DFT results

hexagonal SrCsCO₃F [P6̄m2], (112̄0) plane strained biaxially by -2% by TASK (remark: doubtful) -> hole conductivity effective mass (directional harmonic mean) 2.463 m₀
rhombohedral ZrCaN₂ [R3̄m] by PBEsol -> hole conductivity effective mass (directional harmonic mean) 0.398 m₀, polycrystalline shear modulus in the Voigt-Reuss-Hill approximation 132.6 GPa, Hill Young's modulus EH 317.7 GPa, elastic constant C11 378.0 GPa, elastic constant C12 88.02 GPa
orthorhombic ScInN₂ [Pmc2₁] by PBEsol -> hole conductivity effective mass (directional harmonic mean) 1.594 m₀, polycrystalline shear modulus in the Voigt-Reuss-Hill approximation 43.74 GPa, Hill Young's modulus EH 118.8 GPa, Hill-averaged Poisson ratio 0.358, polycrystalline longitudinal elastic wave velocity vl 6.120 km s⁻¹
orthorhombic ReVMo₂Te₈ [Imm2], (010) plane strained biaxially by -1% by r2SCAN+rVV10 (remark: doubtful) -> hole conductivity effective mass (directional harmonic mean) 2.453 m₀
MgPSe3 [R-3] by TM -> hole conductivity effective mass (directional harmonic mean) 0.862 m₀
rhombohedral Zn₃Pb₂S₅ [R3m], pressure: 3 GPa by BEEF-vdW -> hole conductivity effective mass (directional harmonic mean) 0.648 m₀
TeBr3 [Cm] by PBEsol+D3 -> hole conductivity effective mass (directional harmonic mean) 2.082 m₀
orthorhombic PbRbBr₃ [Pnma] by SCAN -> hole conductivity effective mass (directional harmonic mean) 1.494 m₀
Mg2LuBiO6 [R3] by mBJ (remark: doubtful) -> hole conductivity effective mass (directional harmonic mean) 3.715 m₀
15R-ZnS, (0001) plane strained biaxially by +4.5% by PBEsol -> hole conductivity effective mass (directional harmonic mean) 0.391 m₀, energy difference ΔE with respect to the unstrained lattice 34.69 meV atom⁻¹, average in-plane stress (σxx + σyy)/2 (tensile > 0) 6.203 GPa; vs experimental value: unstrained ZnS (phase not stated): hole mass 0.59 m_e
BaO6Br2 [C2/c] by AM05 (remark: doubtful) -> hole conductivity effective mass (directional harmonic mean) 3.613 m₀
tetragonal VCu₂NaSe₄ [P4̄2m] by LDA (remark: doubtful) -> hole conductivity effective mass (directional harmonic mean) 0.663 m₀
triclinic MnC₁₈N₅H₁₆O₄ [P1̄] by rev-vdW-DF2 (remark: doubtful) -> hole conductivity effective mass (directional harmonic mean) 1.333 m₀
tetragonal WO3 [P4/ncc] by PBEsol (remark: doubtful: the cell's symmetry or starting geometry may have kept it from a lower structure) -> hole conductivity effective mass (directional harmonic mean) 1.600 m₀, median optical transition energy E_med 4.289 eV
orthorhombic Ir₂NbYSb₂ [Pmn2₁] by r2SCAN -> hole conductivity effective mass (directional harmonic mean) 0.524 m₀
2H-WSe2 [P63/mmc], +1.12% shear strain between [11-20] and [1-100] by GFN1-xTB (tight binding) -> hole conductivity effective mass (directional harmonic mean) 0.770 m₀, energy difference ΔE with respect to the unstrained lattice 0.586 meV atom⁻¹, tangential stress 0.884 GPa; vs experimental value: WSe2 (1H monolayer, P63/mmc): hole mass 0.42 m_e (monolayer, doped, scanning SET compressibility)
monoclinic HfAu₂SSe₂ [C2/m] by PBEsol (remark: doubtful: the gap is so narrow that the bands may be inverted) -> hole conductivity effective mass (directional harmonic mean) 0.424 m₀
monoclinic AgCuSbO₃ [Pc], pressure: 5 GPa by r2SCAN+D3(BJ) (remark: doubtful) -> hole conductivity effective mass (directional harmonic mean) 2.497 m₀
tetragonal PbO, applied [100]–[001] shear of +2.25% by rVV10 -> hole conductivity effective mass (directional harmonic mean) 3.100 m₀, energy difference ΔE with respect to the unstrained lattice 0.574 meV atom⁻¹, tangential stress 0.393 GPa
orthorhombic AlLaMgO₄ [Aem2] by r2SCAN (remark: doubtful) -> hole conductivity effective mass (directional harmonic mean) 1.541 m₀
trigonal Sn₂TiS₆ [P3̄1m] by HLE17 -> hole conductivity effective mass (directional harmonic mean) 0.803 m₀
hexagonal PdCaO₃ [P6₃mc] by MGGAC -> hole conductivity effective mass (directional harmonic mean) 2.094 m₀
cubic TiSrO₃, applied [001]–[110] shear of +3% by r2SCAN -> hole conductivity effective mass (directional harmonic mean) 1.179 m₀, median optical transition energy E_med 6.207 eV, energy difference ΔE with respect to the unstrained lattice 4.104 meV atom⁻¹, tangential stress 3.652 GPa
monoclinic C₇H₃F₂N [P2₁/m], pressure: 3 GPa by HSE06+D3(BJ) (remark: doubtful) -> hole conductivity effective mass (directional harmonic mean) 2.215 m₀
orthorhombic Ca₂CO₄ [Pnma], same cell size and shape as Ca₂SiO₄ by PBEsol -> hole conductivity effective mass (directional harmonic mean) 2.289 m₀
monoclinic C₂H₄N₂S₂ [P2₁/c], pressure: 2 GPa by HSE06+D3(BJ) (remark: doubtful) -> hole conductivity effective mass (directional harmonic mean) 2.188 m₀
InGa7Se7S [P3m1], at 3 GPa by r2SCAN+D3(BJ) -> hole conductivity effective mass (directional harmonic mean) 0.281 m₀
orthorhombic SnPb₂SeTe₂ [Immm] by r2SCAN (remark: doubtful) -> hole conductivity effective mass (directional harmonic mean) 0.084 m₀
orthorhombic C₆H₂Br₂N₂O [P2₁2₁2₁], pressure: 3 GPa by rVV10 (remark: doubtful) -> hole conductivity effective mass (directional harmonic mean) 5.184 m₀
elpasolite BiAgCs₂Br₆, pressure: 1.5 GPa by PBEsol -> hole conductivity effective mass (directional harmonic mean) 0.316 m₀
tetragonal CrO [P4₂/mmc] by r2SCAN (remark: doubtful) -> hole conductivity effective mass (directional harmonic mean) 3.980 m₀
orthorhombic ZnMg₃CsSbAs₂ [Pmm2] by TASK -> hole conductivity effective mass (directional harmonic mean) 0.465 m₀